First-principles data

Compound, Symmetry, Case, Functional, Result, lab value
Mg2 O3 Zn1, "Cmmm, no. 65", -, GW (G0W0@PBE), calculated smallest direct gap 5.160 eV, -
Cu2CdSiS4, I-42m, -, HISS, calculated smallest direct gap 2.875 eV; harmonic average of the effective mass of holes over crystal directions 0.612 m_e, "Cu2CdSiS4 (orthorhombic, Pmn21): band gap = 2.45 eV"
Be1 Se2 Te1 Zn2, "P3m1, no. 156", -, HSE06 hybrid DFT, calculated smallest direct gap 2.321 eV, -
Ga2GeS, I-42d, "(110) surface, 7.9 Å film", DFT (PBEsol), calculated smallest direct gap 1.088 eV, -
Hf2 Pt1 Se3 Te3, "Cm, no. 8", -, HSE06+D3, calculated smallest direct gap 0.869 eV, -
Al4 As3 In1 Sb2, "C2, no. 5", "(100) surface plane, 14.1 Å film", HSEsol, calculated smallest direct gap 1.067 eV, -
LiMgN, F-43m, -, r2SCAN meta-GGA, calculated smallest direct gap 3.099 eV, "LiMgN (alloy, Fm-3m): band gap = 3.3 eV"
Cu1 In1 Mg2 S4, "I-42m, no. 121", "(100) surface plane, 11.2 Å film", HSE06 hybrid DFT, calculated smallest direct gap 2.530 eV, -
I6 Pb5 S2, "C2/m, no. 12", -, vdW-DF-cx, calculated smallest direct gap 1.676 eV, band gap = 1.73 eV (diffuse reflectance)
Na3ScF6, P21/c, "(001) surface, 16.2 Å film", r2SCAN-L, calculated smallest direct gap 6.708 eV, -
Al2 In1 N4 Sc1, "C2/m, no. 12", "(010) surface plane, 7.6 Å film", HSE06 hybrid DFT, calculated smallest direct gap 0.841 eV, -
Pt3NiO8, R-3m, "sheet, 1 layer", HSE06 hybrid DFT, calculated smallest direct gap 2.298 eV, -